r²SCAN+rVV10 gives interstitial S in TaTe4 (P4/ncc) an E$_{bind}$ (single S interstitial) of -1.08 eV, a relaxation volume of one S interstitial of 20.9 Å^3 and a change in total magnetization of the cell upon insertion of one S atom of 0.00 μB.
hybrid DFT (HSE06) gives Hf$_2$CN$_4$ (P$\bar{3}$m1) a magnetization M of 0.00 Bohr magnetons per atom.
DFT (r2SCAN) gives the (010) surface of Y5Ge6 (Cmmm) (remark: on (010), C next to Y, H to Ge and Y) an activation barrier E$_a$ for CH$_4$(ads) dissociation calculated with the r2SCAN functional of 1.45 eV, a ΔE‡_diss from CH$_4$(g) (r²SCAN) of 1.173 eV, a CH$_4$ dissociated-state energy with the fragments next to each other (r2SCAN meta-GGA) of 0.63 eV and an E$_{TS}$ for CH$_4$ dissociation in r2SCAN of 1.17 eV.
DFT-PBEsol gives the (110) surface of NaTl-type ZnLi (Fd$\bar{3}$m) a surface energy γ of 0.97 J m-2.
DD-r²SCANH with spin-orbit coupling gives ZnSr$_2$S$_3$ (Pnma) a calculated band gap E$_g$ of 4.04 eV.
the study of doping limits (r²SCAN, against HSE06's band edges) predicts that La$_3$SbO$_7$ (Cmcm) has a p-type doping limit above the VBM of 1.11 eV.
DFT (r2SCAN) gives ethanedinitrile (Pbca) a r2SCAN-calculated ε$_{inf}$ of 2.35.
r²SCAN, against HSE06's band edges predicts that Ga on Ge's site in Ag2CdGeS4 (Pna21) has a donor level below the CBM of 1.78 eV, an acceptor level position above E$_v$ of 0.23 eV and an energy separation between the deepest defect level and the nearest band edge of 0.23 eV.
r²SCAN+rVV10 gives Ti3Mo2Si3 (Amm2) a D$_{calc}$ of 5.95 g/cm3, an E$_{hull}$ (compound itself excluded from the hull) of 92 meV per atom, a cohesive energy of 5.79 eV per atom and a DOS at the Fermi level of 0.59 per eV per atom.
r²SCAN+rVV10 predicts that the (01$\bar{1}$2) surface of L11 PtPd has a work function Φ of 5.54 eV.
DFT (r2SCAN) gives a hydrogen interstitial in D1a Ni$_4$Mo a change in total magnetization of the cell upon insertion of one H atom of 0.00 μB.
DFT (r2SCAN) predicts that the (001) surface of FeRh2Cd (P4/mmm) has a work function Φ of 4.05 eV.
the study of a defect (r²SCAN, along one configuration coordinate) gives substitutional molybdenum on the copper site in Cu$_2$GeTeS$_2$ (Imm2) a full width at half-maximum (FWHM) of the defect-related PL band at 300 K of 0.19 eV and a HR factor of the defect of 6.4.
As measured, NbTe2 (C2/m) has a volume of 26.20 Å³/atom (diffraction). r²SCAN+rVV10 predicts that monoclinic niobium(IV) telluride has a mean atomic volume of 26.6 Å³/atom.
DFT (r2SCAN) gives ordered Cd$_{0.8}$Zn$_{0.2}$Se (R3m) a D$_{calc}$ of 5.48 g/cm3, an E$_{hull}$ (compound itself excluded from the hull) of 18 meV per atom and a cohesive energy of 2.60 eV per atom.
DFT (r2SCAN) predicts that the (1$\bar{1}$1) surface of Zn$_{16}$TiGe$_{15}$As$_8$P$_{24}$ (P1) has a surface energy γ of 0.94 J m-2.
hybrid DFT (HSE06) gives tetragonal Ag2BeGeS4 (I-4) a ΔH$_f$ of -0.54 eV per atom.
DFT (r2SCAN) gives the (001) surface of AgCuCa$_2$ (Amm2) a surface energy γ of 0.53 J m-2.
DFT (LDA) predicts that Cu$_3$PdLa$_4$ (Pm) has a mean atomic volume of 22.9 Å³/atom.
DFT (r2SCAN) predicts that PdNi$_8$Mg$_2$Pr (R$\bar{3}$m) has a B$_0$ of 140 GPa.
DFT (r2SCAN) gives a dilute P solute in Ir$_2$Si (Pnma) a phosphorus heat of solution of -0.69 eV, an enthalpy of solution of P at saturation of 0.76 eV and a V(cell with one P solute) − V(pristine cell) of 0.3 Å^3.
hybrid DFT (HSE06) gives AlSiSe$_3$ (P$\bar{3}$1m) a calculated min. direct gap of 3.00 eV and a calculated band-gap energy (incl. SOC) of 2.60 eV.
DFT (r2SCAN) predicts that Ni$_4$ZrMg (F$\bar{4}$3m) has a B$_0$ of 167 GPa.
DD-RSH-CAM with spin-orbit coupling gives Bi$_8$La$_{10}$O$_{27}$ (P1) an offset of the lowest direct gap above the band gap calculated with DD-RSH-CAM of 0.00 eV.